First-principles data

| Formula | Space group | System | Functional | Remark | Result | lab value |
|---|---|---|---|---|---|---|
| trigonal Sn4PtS10 | P-3m1 | neutral Pt on the Sn site (site 2 of 2), vs. pure elements, 45 atoms/cell | LDA | doubtful: it includes the strain energy of another functional's geometry | defect formation enthalpy ΔHf -0.25 eV | - |
| orthorhombic MgGeN2 | - | Zn substituting for Ge, 1 in every 8 substituted | B1WC | - | theoretical maximum bandgap in the neighbourhood of the Fermi energy 2.588 eV; theoretical gap between the highest occupied and lowest unoccupied levels 0.941 eV; net spin magnetic moment per cell 2 μ_B; largest local spin magnetic moment μ_spin 0.376 μ_B | MgGeN2 (Pna21): band gap 4.28 eV (film, optical transmittance) |
| tetragonal Ti10PtSb5 | I422 | neutral Ti on the Sb site (next to 2 Pt and 8 Ti), 32-atom supercell | rev-vdW-DF2 | - | mean density of states in a window of roughly ±0.4 eV centred on EF 1.025 states/eV per atom | - |
| θ-TaN | - | - | r2SCAN | - | unit-cell parameter a 2.941 Å; c-axis lattice parameter 2.889 Å; crystal density 14.96 g/cm3; avg. NN distance rNN 2.229 Å; closest atom–atom distance 2.229 Å | a = 2.934, c = 2.883 Å (powder XRD refinement); TaN (hexagonal): density 13.7 g/cm³ (298 K) |